{"compound": "Hf2ZrTiN4Br4", "space_group": "No. 42", "method": "PBE+D3(BJ)", "crystallographic density Dx [g/cc]": 5.915, "nearest-neighbor distance averaged over all atoms [Å]": 2.271, "lattice parameter along the a axis [Å]": 7.037, "b [Å]": 8.119, "cell parameter along the c axis [Å]": 17.13, "average distance between Zr and its 4 nearest neighbours [Å]": 2.160}
{"compound": "Sn3S5Se", "space_group": "No. 146", "system": "2D sheet, 2-layer slab", "method": "PBE+D3(BJ)", "remark": "doubtful", "IP [eV]": 6.63}
{"compound": "Ga2AlPAs2", "space_group": "No. 119", "system": "(100)-oriented surface, film thickness 7.9 Å", "method": "PW91", "calculated lowest direct bandgap [eV]": 1.543}
{"compound": "LaHg", "space_group": "No. 123", "system": "point defect Ga_Hg, +3% (001) epitaxial strain, dopant fraction 1/16", "method": "LDA", "near-Fermi-level density of states (DOS, window half-width ≈ 0.4 eV) [states/eV per atom]": 1.057}
{"compound": "GeTiO3", "space_group": "R-3", "system": "sheet, 1 layer", "method": "r2SCAN+rVV10", "remark": "doubtful", "nearest-neighbor distance averaged over all atoms [Å]": 1.912}
{"compound": "In3GaSe3S", "space_group": "No. 8", "method": "r2SCAN+D4", "mh* (harmonic average over directions) [mₑ]": 0.296}
{"compound": "ferroelectric orthorhombic zirconium(IV) oxide", "system": "(100)-oriented surface, film thickness 5.3 Å", "method": "HSE06@PBE", "IP [eV]": 8.52}
{"compound": "SnSi2Ge3", "space_group": "No. 31", "system": "(100)-oriented surface, slab thickness 4.1 Å, H-passivated", "method": "HSE06@PBE", "electron affinity χ [eV]": 2.77}
{"compound": "tetragonal thallium indium selenide", "system": "(101)-oriented surface, film thickness 5.2 Å", "method": "HSE06@PBE", "IP [eV]": 5.13}
{"compound": "In5AlAs6", "space_group": "No. 1", "system": "neutral point defect Al_As (site 1 of 6), 24 atoms per supercell", "method": "r2SCAN+D3(BJ)", "calculated energy gap between occupied and unoccupied states [eV]": 0.000}
{"compound": "bismuth oxytelluride (Bi2O2Te)", "space_group": "No. 139", "method": "GGA-PBE", "near-Fermi-level density of states (DOS, window half-width ≈ 0.2 eV) [states/eV per atom]": 0.050}
{"compound": "spinel cadmium aluminum sulfide", "space_group": "No. 227", "method": "SCAN", "calculated VBM–CBM gap [eV]": 3.01, "experiment": "CdAl2S4 (tetragonal, I-4): band gap = 4.2 eV (approximate)"}
{"compound": "carbon (C)", "space_group": "No. 166", "system": "2D sheet, 3-layer slab", "method": "PBE+D2", "work function Φ [eV]": 4.29, "experiment": "C (P63/mmc): work function = 4.8 eV (film, 7 layers, Kelvin probe force microscopy in ultra-high vacuum)"}
{"compound": "rock-salt strontium monotelluride", "space_group": "No. 225", "method": "GGA-PBE", "calculated VBM–CBM gap [eV]": 1.61, "experiment": "smallest direct gap = 3.6 eV (optical spectroscopy)"}
{"compound": "zinc monoselenide (ZnSe)", "space_group": "No. 129", "system": "2D sheet, 4-layer slab", "method": "LDA", "electron affinity χ [eV]": 4.34, "experiment": "ZnSe (F-43m): electron affinity = 4.09 eV (300 K)"}
{"compound": "V4MoWO16", "space_group": "No. 5", "method": "HSE06", "remark": "doubtful: it includes the strain energy of another functional's geometry", "mixing energy relative to V2WO8 and V2MoO8 in the Cmm2 structure [meV per atom]": 1.154}
{"compound": "CoCuAl2", "space_group": "No. 123", "system": "(110)-oriented surface, film thickness 8.0 Å", "method": "GGA-PBEsol", "magnetic moment per atom [μB/atom]": 0.04}
{"compound": "hexagonal close-packed nickel", "system": "(10-10)-oriented surface, film thickness 6.4 Å", "method": "vdW-DF-cx", "remark": "doubtful: it includes the strain energy of another functional's geometry", "surface formation energy [J m-2]": 2.83, "experiment": "Ni (Fm-3m): mean surface energy = 1.94 J/m² (at melting point, in vacuum, zero creep)"}
{"compound": "Nb4NiSi", "space_group": "No. 124", "method": "LAK", "remark": "doubtful: it includes the strain energy of another functional's geometry", "formation energy [eV atom⁻¹]": -0.32}
{"compound": "AgCuAl3", "space_group": "No. 156", "system": "(11-20)-oriented surface, film thickness 6.3 Å", "method": "GGA-PBEsol", "surface formation energy [J m-2]": 0.99}
{"compound": "BiSbSe3", "space_group": "No. 160", "system": "2D sheet, 1-layer-thick film", "method": "HSEsol", "remark": "doubtful", "electron affinity χ [eV]": 4.96}
{"compound": "Mg2Zn", "system": "slab cut parallel to the (001) plane, approx. thickness 14 Å, Cd instead of the outermost Mg", "method": "GGA-PBEsol", "nearest-neighbor distance averaged over all atoms [Å]": 2.761, "thickness excluding van der Waals radii [Å]": 12.50, "distance from a substituted site to the nearest host atom in the film [Å]": 2.831}
{"compound": "palladium (Pd)", "system": "slab cut parallel to the (001) plane, approx. thickness 14 Å, Rh instead of the outermost Pd", "method": "GGA-PBEsol", "calculated VBM–CBM gap [eV]": 0.00}
{"compound": "Na12Au2CuAgO8", "space_group": "No. 38", "method": "WC", "remark": "doubtful", "mh* (harmonic average over directions) [mₑ]": 8.486}
{"compound": "Zr2CN", "space_group": "No. 123", "method": "PW91", "volume [Å3/atom]": 12.6}
{"compound": "SnGe7Si2", "space_group": "Cm", "system": "neutral Sn vacancy, 40-atom cell, from the pure elements", "method": "GGA-PBEsol", "energy of formation [eV]": 1.67}
{"compound": "HfTiSi2", "space_group": "P21/m", "system": "(010) surface, 3.7 Å film", "method": "GGA-PBE", "work function Φ [eV]": 4.21}
{"compound": "rock-salt KCl", "space_group": "Fm-3m", "method": "HSE06", "calculated largest energy gap near the Fermi level [eV]": 6.287, "calculated energy gap between occupied and unoccupied states [eV]": 6.287, "experiment": "band gap = 8.5 eV (NaCl structure, approximate value)"}
{"compound": "Pt4Se3STe4", "system": "2D sheet", "method": "GGA-PBE", "remark": "doubtful: it includes the strain energy of another functional's geometry", "E_mix (reference: PtSeTe and PtSTe sheets of the same type) [meV per atom]": -1.427}
{"compound": "W2Mo2S7Te", "space_group": "P3m1", "system": "neutral Mo vacancy (site 1 of 2), 36-atom cell", "method": "r2SCAN+D3(BJ)", "average displacement of first-nearest-neighbor atoms away from the defect site [Å]": 0.024, "maximum host-atom displacement [Å]": 0.336}
{"compound": "CO2", "space_group": "P3121", "system": "(0001) surface, 7.7 Å film", "method": "PBE+D3(BJ)", "remark": "doubtful: it includes the strain energy of another functional's geometry", "surface formation energy [J m-2]": -0.90}
{"compound": "RuFe2Ni", "space_group": "No. 123", "system": "(110)-oriented surface, film thickness 4.2 Å", "method": "AM05", "work function Φ [eV]": 4.54}